Calculated properties

Formula & Symmetry & Case & expt. & Theory & Result \\
\hline
MgNiP & I4/mmm & - & - & PET-OMat-S (machine-learned potential) & elastic stiffness constant C44 48.95 GPa; Poisson's ratio (Hill) 0.291; longitudinal acoustic velocity (polycrystalline average) 6.299 km/s; isotropic aggregate VS 3.417 km/s; Debye temperature from elastic wave velocities 468.4 K \\
B4Sb3As & P-43m & - & - & DFT (PBEsol) & Γ-point frequency of the computational cell's topmost phonon branch 659.6 cm⁻¹; E_mix (ref. BAs and BSb, both F-43m) 42.37 meV/atom \\
BiTaSe4 & I41/a & - & - & r2SCAN+D3(BJ)-ATM & mean atomic volume 27.3 Å^3/atom \\
NaBi2TaO6 & R3 & +3% (10-10) biaxial strain & - & AM05 & mean atomic volume 15.0 Å^3/atom \\
InAlN2 & R3m & +1.6% biaxial strain in the (10-10) plane & - & DFT (PBEsol) & softest optical mode frequency at q = 0 (negative if unstable) 137.5 cm⁻¹; directionally averaged lattice thermal conductivity κL at room temperature 72.16 W/m·K; in-plane (⊥ c) lattice thermal conductivity at room temperature 80.48 W/m·K; lattice thermal conductivity κL along c at room temperature 55.52 W/m·K; average lattice thermal conductivity of the isotopically pure crystal at room temperature 72.84 W/m·K \\
NaNCO & R3m & - & volume = 13.93 Å³/atom (diffraction) & r2SCAN meta-GGA & mean atomic volume 13.8 Å^3/atom \\
TiZnNi6 & Cmmm & on the lattice of ZrTiNi6 & - & DFT (PBEsol) & net spin moment 0.11 μB/atom \\
Cs2KRbAg2P2 & Pm & - & - & DFT (PBEsol) & B0 21 GPa \\
Ag2GaAlSe4 & I-4 & - & - & DFT (PBEsol) & formation energy per atom -0.49 eV atom⁻¹ \\
InGaAl3N5 & R3m & -1.5% biaxial strain in the (0001) plane & - & DFT (PBEsol) & computed VBM–CBM gap 1.16 eV \\
Ca3SiO & Imma & uniaxial [010] strain of -3.6% & - & r2SCAN+D4 & ΔE vs. the undeformed cell 11.75 meV/atom; stress along the uniaxial loading direction (positive for tension) -5.154 GPa \\
MgHg4S4Se & R3m & - & - & TPSSh & computed VBM–CBM gap 0.59 eV \\
Ca4Po3S & Pm-3m & - & - & DD-r2SCANH & computed VBM–CBM gap 2.84 eV \\
BaSrSn & P4/nmm & - & - & HSE06 hybrid DFT & computed VBM–CBM gap 0.52 eV \\
Ta2CSeTe & Cm & - & - & BEEF-vdW & near-Fermi-level density of states (DOS, window half-width ≈ 0.4 eV) 0.218 states/eV per atom \\
YIn4N5 & I-4m2 & - & - & DFT (PBEsol) & mean atomic volume 15.9 Å^3/atom \\